DFT results

DFT-PBEsol run on InAl2NSb2 (Imm2) (remark: without LO-TO splitting) finished: highest zone-center phonon = 728 cm⁻¹
DFT-PBEsol run on La3Ni2Au (P4/mmm), on the lattice of Y3Ni2Au (remark: without LO-TO splitting) finished: highest zone-center phonon = 142 cm⁻¹
DFT-PBEsol run on CaBeZn2O4 (I-42m) (remark: without LO-TO splitting) finished: highest zone-center phonon = 693 cm⁻¹
DFT-PBEsol run on ordered Ge0.25Si0.75 (P3m1), under 8 GPa pressure (remark: without LO-TO splitting) finished: highest zone-center phonon = 534 cm⁻¹; vs experiment: Ge0.25Si0.75 (diamond-type random alloy, Fd-3m): highest zone-centre phonon 502 cm⁻¹ (film, 300 K, Raman scattering)
DFT-PBEsol run on MnCo2Ga3 (P4/mmm), (110) biaxial strain, ε = -3.6% (remark: without LO-TO splitting) finished: highest zone-center phonon = 298 cm⁻¹
DFT-PBEsol run on HfAgZn2 (Fm-3m) (remark: without LO-TO splitting) finished: highest zone-center phonon = 189 cm⁻¹
DFT-HSE06 run on AgCuF6 (R-3) (remark: without LO-TO splitting) finished: highest zone-center phonon = 558 cm⁻¹
PET-OMat-S (machine-learned potential) run on AgAl4Si (R-3m) (remark: without LO-TO splitting) finished: highest zone-center phonon = 324 cm⁻¹
DFT-PBEsol run on BaAl4GeSi2 (P4/mmm) (remark: without LO-TO splitting) finished: highest zone-center phonon = 351 cm⁻¹
DFT-r2SCAN run on OsPt5 (Cmmm) (remark: without LO-TO splitting) finished: highest zone-center phonon = 188 cm⁻¹
rev-vdW-DF2 run on TiRhAg2 (I4/mmm) (remark: without LO-TO splitting) finished: highest zone-center phonon = 226 cm⁻¹
DFT-r2SCAN run on Mg2CdZnSe4 (Cm), -1.6% biaxial strain in the (001) plane (remark: without LO-TO splitting) finished: highest zone-center phonon = 308 cm⁻¹